We ran r²SCAN+rVV10 on the (100) surface of Ag3TaSe4 [P-43m] (remark: may be polar) and found that its surface energy σ is 0.56 J/m².

We ran Ziman's formula (on r²SCAN's electron-phonon coupling, with PBEsol's spin-orbit correction) on Cu3Au-type HfRh3 and found that its d ln ρe-ph/dT at T = 300 K (r2SCAN, SOC-corrected where applicable) is 0.363 % per K.

We ran GGA-PBEsol on tetragonal intermetallic TiTa8 [I4/mmm] and found that its shear modulus G is 59 GPa and its Young's modulus of elasticity is 160 GPa.

We ran perturbation theory (r²SCAN) on CaAl2Sb2O7 [R32] and found that its ε∞ used in AMSET is 3.4.

When orthorhombic lithium titanium oxide (Li2Ti3O6) [Fddd] is calculated with r²SCAN, the spectral width of the transparent region above the lowest plasmon frequency is 0.77 eV, the width of the hyperbolic energy window is 0.32 eV, the C* (CIE L*C*h) is 21, the L* is 27, the red–green coordinate a* is -9 and the b* is -20.

When rhombohedral intermetallic Na4Au3Al [R3m] (element: Al) is calculated with HSE06, with a core hole, the difference between the highest and lowest site-resolved aluminum 2p3/2 binding energies in HSE06 is 0.00 eV.

When monoclinic strontium lanthanum bismuth oxide (Sr2LaBiO6) [P2_1/c] is calculated with Boltzmann equation in r²SCAN, the coherence fraction κC/(κP + κC) at 300 K from r2SCAN BTE calculations is 22.20 %, the κL,max/κL,min at 300 K (r2SCAN, BTE) is 1.17, the lowest directional κL at 300 K (r2SCAN) is 1.83 W/m-K, the ⟨Γ/ω⟩ (phonon BTE, r2SCAN, 300 K) is 4.24 % and the average lattice thermal conductivity at 300 K from the Boltzmann transport equation with r2SCAN is 1.97 W/m-K.

When a (111) slab of orthorhombic iron cobalt boride (FeCo2B) [Pnma] is calculated with r²SCAN, the work function Φ is 4.48 eV.

When rock-salt strontium oxide is calculated with r²SCAN+rVV10, the phonon thermal conductivity κph in the direction where it is highest, from the Boltzmann equation with r2SCAN at 300 K is 15.69 W/m-K.

When InAlTe3 [Cc] is calculated with r²SCAN+rVV10, the computed Kane energy EP of the lowest direct interband transition is 2.50 eV.

We ran HSE on tetragonal titanium tin oxide (TiSn2O6) [P4_2/mnm] and found that its computed lowest direct bandgap is 3.56 eV.

We ran r²SCAN, static, by perturbation theory on monoclinic InVO2(SeO3)2 [Pm] and found that its largest static nonlinear optical coefficient d for parallel polarisations is 14.01 pm/V and its static Kurtz–Perry effective NLO coefficient dKP is 9.02 pm/V.

Experimentally, HfSiO4 (I41/amd) has a thermal conductivity of 13.3 W/(m K) (polycrystal, 97.6% dense, 303 K, laser flash and hot disk). When tetragonal HfSiO4 (hafnium silicate) [I4_1/amd] is calculated with r²SCAN, the r2SCAN phonon thermal conductivity in the a direction at 300 K from Boltzmann transport theory is 19.37 W/m-K, the component of the lattice thermal conductivity tensor along b at 300 K (DFT-r2SCAN, BTE) is 19.37 W/m-K, the c-axis κ_lat at 300 K from first-principles Boltzmann transport (r²SCAN) is 22.23 W/m-K, the phonon mean free path at 50% cumulative lattice thermal conductivity at 300 K (BTE, r2SCAN) is 88.6 nm, the isotopically pure average lattice thermal conductivity at 300 K (r2SCAN, BTE) is 20.46 W/m-K and the proportion of heat-carrying phonon scattering due to four-phonon interactions in an r2SCAN BTE calculation at 300 K is 3.1 %.

We ran HSE on Cd3SbI2Cl [Pm] and found that its assured HSE06 conduction-band complexity factor is 1, its assured electron density-of-states effective mass (HSE06) is 0.20 mₑ, its smallest HSE06 direct gap between the first and second conduction bands near the band edge (up to 5 eV) is 0.52 eV and its average effective mass of the heavier carrier (HSE06) is 0.369 mₑ.

When tetragonal niobium sulfide (Nb3S2) [I4/mmm] is calculated with rev-vdW-DF2, the formation energy from the elements is -0.81 eV per atom.

We ran G0W0 from r²SCAN on rhombohedral HgInGa3As4S [R3m] and found that its onset energy of fast electron-initiated impact ionization (G0W0) is 5.86 eV, its one-shot GW band gap adopted for the impact-ionization rate calculation is 0.46 eV, its G0W0 onset of fast hole-initiated impact ionisation is 4.5 eV and its G0W0 quasiparticle lifetime of electrons 15 eV above the conduction band minimum is 0.56 fs.

In the lab, Fe3Al2Si3 (P-1) shows a band gap of 0.18 eV (polycrystal, Arrhenius plot of resistivity). When triclinic iron aluminum silicide (Fe3Al2Si3) [P-1] is calculated with HSE, the computed electronic band gap is 1.00 eV.

We ran Boltzmann equation in r²SCAN+U on orthorhombic lanthanum molybdenum oxide (LaMoO3) [Pnma] (temperature: 300, grain: 50) (remark: without scattering by spins) and found that its r2SCAN+U BTE lattice thermal conductivity κ_lat at 300 K, averaged over x, y and z is 5.24 W/m-K, its smallest principal value of the lattice thermal conductivity tensor at 300 K from the Boltzmann transport equation with r²SCAN+U is 5.02 W/m-K, its κL,max/κL,min at 300 K from the r²SCAN+U phonon BTE is 1.08 and its average κ_lat (r2SCAN+U, 300 K, grain size 50 nm) is 3.0 W/m-K.

When trigonal Ho2O2(CN2) [P-3m1] is calculated with the Bethe-Salpeter equation for an X-ray absorption spectrum (on r²SCAN's bands), the X-ray absorption cross section at the first maximum of the oxygen K edge from the Bethe–Salpeter equation is 2.04 Mb.

When trigonal zinc hafnium nitride (ZnHfN2) [P3m1] is calculated with r²SCAN, averaged at 300 K, over all directions, the direction-averaged hole mass is 0.58 mₑ.

When monoclinic calcium aluminum phosphide (Ca3Al2P4) [C2/c] is calculated with a thermal average over PBEsol's bands (fitted to HSE06's), the n-type conductivity effective mass from HSE06 bands is 0.833 mₑ and the hole conductivity effective mass (HSE06 bands) is 0.420 mₑ.

We ran r²SCAN on orthorhombic intermetallic ScNiAl2 [Cmcm] and found that its ρel-ph (T = 300 K, lowest-resistivity direction) is 11.49 uOhm cm.

We ran G0W0 with spin-orbit coupling on tetragonal magnesium mercury cadmium selenide (Mg2HgCdSe4) [I-42m] and found that its computed electronic band gap is 2.28 eV.

We ran Boltzmann equation in the hybrid HSE06 on monoclinic Li3TaO4 (lithium orthotantalate) [P2/c] and found that its proportion of lattice thermal conductivity due to interband phonon tunnelling at 300 K (Boltzmann transport, HSE06) is 29.83 %, its maximum-to-minimum directional phonon thermal conductivity ratio at 300 K from HSE06 is 1.52, its smallest eigenvalue of the HSE06 κl tensor at 300 K is 2.07 W/m-K, its mean relative phonon linewidth at 300 K (HSE06) is 5.8 % and its orientationally averaged κph at T = 300 K from the BTE with HSE06 force constants is 2.54 W/m-K.

We ran r²SCAN on monoclinic intermetallic Ca6Au [P2_1/m] and found that its net magnetic moment μ is 0.00 μ_B/atom.

We ran r²SCAN on orthorhombic zirconium aluminum nitride (Zr4AlN2) [Cmcm] and found that its density is 6.29 g cm⁻³, its energy above the convex hull of competing phases is 53 meV per atom, its cohesive energy is 6.42 eV per atom and its density of states at the Fermi level is 0.37 per eV per atom.

When orthorhombic yttrium gallium selenide (Y3GaSe2) [Immm] is calculated with Boltzmann equation in r²SCAN (remark: without scattering by electrons; metallic, and in good metals electrons carry most of the heat; the lattice part leaves out scattering by electrons, so may be too high), the κL,max/κL,min at 300 K (r2SCAN, BTE) is 1.57, the lowest principal lattice thermal conductivity at 300 K from the phonon Boltzmann equation with r2SCAN force constants is 16.00 W/m-K, the average lattice thermal conductivity at 300 K from the Boltzmann transport equation with r2SCAN is 19.68 W/m-K and the average lattice thermal conductivity at 300 K for a grain size of 20 nm (r2SCAN) is 6.42 W/m-K.

When tetragonal Be2TeSe [I-42d] is calculated with strained cells' stresses (r²SCAN+rVV10), the AMSET input longitudinal modulus is 136 GPa.

We ran r²SCAN on GdCuSi2 [Cmcm] and found that its highest magnetic moment on any atom is 7.08 Bohr magnetons, its net magnetization is 0.00 T, its spin polarization ratio at the Fermi energy (absolute value) is 0.00 % and its min(E_non-FM) − EFM is -20 meV per magnetic atom.

When zinc-blende magnesium selenide is calculated with r²SCAN, the ε(0) is 6.6.

When orthorhombic scandium sulfide (Sc3S) [Cmcm] is calculated with r²SCAN, the formation energy from the elements is -0.99 eV per atom.

We ran r²SCAN+rVV10 on AgPt2Se3 [P-3m1] and found that its r2SCAN phonon thermal conductivity in the a direction at 300 K from Boltzmann transport theory is 3.32 W/m-K, its component of the lattice thermal conductivity tensor along b at 300 K (DFT-r2SCAN, BTE) is 3.32 W/m-K, its c-axis κ_lat at 300 K from first-principles Boltzmann transport (r²SCAN) is 1.03 W/m-K, its phonon mean free path at 50% cumulative lattice thermal conductivity at 300 K (BTE, r2SCAN) is 19.2 nm, its isotopically pure average lattice thermal conductivity at 300 K (r2SCAN, BTE) is 2.62 W/m-K and its proportion of heat-carrying phonon scattering due to four-phonon interactions in an r2SCAN BTE calculation at 300 K is 14.7 %.